Computed values

HSE12 gives orthorhombic Pd2Au3 in Immm a calculated energy gap of 0.00 eV.
r2SCAN meta-GGA gives rhombohedral Mg2STe in R3m (+4.5% (0001) biaxial strain) a unit-cell parameter a of 4.461 Å, a cell parameter along the c axis of 20.45 Å, a density of 2.943 g/cc, an average nearest-neighbor distance of 2.572 Å, a min. Te–1NN distance of 2.766 Å and a d_max from Te to its first coordination shell of 2.793 Å.
rev-vdW-DF2 predicts that orthorhombic Ga2BP3 in Cmc21 (uniaxial strain ∥ [010]: -0.75%) has a calculated energy gap of 1.14 eV.
r2SCAN meta-GGA predicts that tetragonal NbMo3N4 in I4/mmm has a N(E) within ~0.2 eV of EF of 0.687 states/eV per atom.
HISS predicts that orthorhombic BiZnCaSrAs in Cmc21 has a calculated energy gap of 1.07 eV.
r2SCAN meta-GGA predicts that tetragonal Sn2Pb3SeTe4 in I4mm (under 6 GPa pressure) has a cell volume per atom of 29.5 A^3/atom.
SevenNet-l3i5 (machine-learned potential) predicts that orthorhombic PtNiGd2Cd2Ge4 in C222 has a formation energy of -0.49 eV atom⁻¹.
r2SCAN meta-GGA gives Ba2Zn in I4/mcm (remark: without LO-TO splitting) a highest optical phonon frequency at Γ of 97 cm⁻¹.
HSE06 hybrid DFT gives monoclinic Pd2RaBa3O6 in C2 a formation energy of -2.01 eV atom⁻¹.
DFT (PBEsol) gives rhombohedral SnCuSbTe in R3m a N(E) within ~0.2 eV of EF of 0.156 states/eV per atom, a mean Fermi velocity ⟨vF⟩ of 5.168 10⁵ m/s, a polycrystalline shear modulus in the Voigt-Reuss-Hill approximation of 20.29 GPa, an isotropic Young's modulus in the Voigt–Reuss–Hill (VRH) scheme of 53.79 GPa, a C11 of 81.91 GPa and a C12 of 39.80 GPa.
r2SCAN+D3(BJ) predicts that orthorhombic V2ZnO6 in Amm2 has a static dielectric constant of 13.2. Experiment gives V2ZnO6 (C2/m) a static permittivity of 14.6 (polycrystal, microwave dielectric measurement).
Stillinger-Weber (force field) gives Cd3ZnS2Te2 in P3m1 a C44 of 26.71 GPa, a Poisson's ratio (Voigt–Reuss–Hill average) of 0.281, a vL (polycrystal) of 4.093 km s⁻¹, a S-wave velocity of the polycrystalline material of 2.258 km s⁻¹ and a Debye temperature ΘD from the average sound velocity of 247.4 K.